PET-OMat-S (machine-learned potential) gives spinel Ni3O4 (biaxial ε_∥ = +1%, (001) plane) (remark: without LO-TO splitting) a top optical phonon of 560 cm⁻¹.
DFT (LDA) gives HfTiO4 (space group P-4m2) a calculated band gap of 2.33 eV. In the lab, HfTiO4 (orthorhombic, Pbcn) shows an optical gap of 3.42 eV (nanostructure, nanocrystalline sputtered film, allowed indirect transition, optical transmission).
DFT (LDA) predicts that a 2D sheet of Zr3SnS8 has a calculated band gap of 0.00 eV.
DFT-PBEsol predicts that Ba2BiTaO6 (space group C2/m) (remark: doubtful: it includes the strain energy of another functional's geometry) has an energy relative to the Fm-3m structure of -20.52 meV/atom.
vdW-DF-cx predicts that MgGeO2 (space group P4mm) (remark: without LO-TO splitting) has a top optical phonon of 620 cm⁻¹.
PET-OMAD-S (machine-learned potential) gives ordered Hf0.5Ti0.5Ge (space group Amm2) a volume of 17.0 Å³ per atom.
DFT-PBEsol predicts that YInO3 (yttrium indium oxide) (space group R-3) (external pressure of 4.5 GPa) has a lattice constant a of 5.600 Å, a lattice constant c of 14.54 Å, a density of 6.353 g/cm³, a mean distance to the nearest neighbour of 2.141 Å and a mean distance from the In site to its 6 nearest neighbours of 2.188 Å.
DFT-PBE predicts that Al3P2As (space group Pmm2) has a hole mass (harmonic mean over directions) of 0.423 m_e, a shear modulus (Hill average) of 44.62 GPa, a Young's modulus (Hill average) of 112.3 GPa, a highest zone-centre vibration of the computed cell of 439.2 cm⁻¹ and an energy relative to the Pmn21 order of 0.753 meV/atom.
PW91+SOC gives a 2D sheet of NbSnS4 a work function of 6.06 eV.
DFT-r2SCAN gives Pt2HgTe3 (space group P-3m1) (-3% biaxial strain in the (0001) plane) a density of states within about 0.4 eV of the Fermi level of 0.218 states/eV per atom, an energy relative to the unstrained cell of 16.64 meV/atom and a mean in-plane stress, positive in tension of -3.578 GPa.
MACE-MPA-0 (machine-learned potential) gives MoWO5 (space group I4mm) (external pressure of 9 GPa) (remark: doubtful: it relaxed to a cell whose proportions differ from the given one's by over 8%) a volume of 16.3 Å³ per atom.
DFT-PBEsol gives MgCdCuO3 (space group P3m1) an energy of formation of -1.34 eV per atom.
DFT-PBEsol gives WRuIr2 (space group Pmm2) a longest distance from Ir to its first shell of neighbours of 2.805 Å.
DFT-PBEsol gives InGaPAs (space group P3m1) (remark: without LO-TO splitting) a top optical phonon of 338 cm⁻¹.
PBE+D3(BJ) predicts that 3R-molybdenum diselenide ((0001) plane strained biaxially by +2%, remaining dimensions unchanged) has a lowest optical phonon at the zone centre (negative if imaginary) of 165.0 cm⁻¹, a mean electronic relative permittivity of 14.76 and a long-wavelength refractive index (mean over directions) of 3.842. In the lab, unstrained MoSe2 (2H, P63/mmc) shows an electronic permittivity of 17.1 (in the basal plane, infrared reflectivity) and a refractive index of 4.93 (at 590 nm, Kramers-Kronig reflectivity).
r2SCAN+rVV10 predicts that rock-salt sodium fluoride has a Poisson's ratio (Hill average) of 0.229, a longitudinal speed of sound in a polycrystal of 6.452 km/s, a transverse speed of sound in a polycrystal of 3.826 km/s and an elastic Debye temperature of 554.5 K. Experimentally, it has a Poisson's ratio of 0.236 (isotropic average of measured elastic constants), a longitudinal speed of sound of 5.66 km/s (rock salt, polycrystal), a transverse speed of sound of 3.34 km/s (rock salt, polycrystal) and a Debye temperature of 491 K.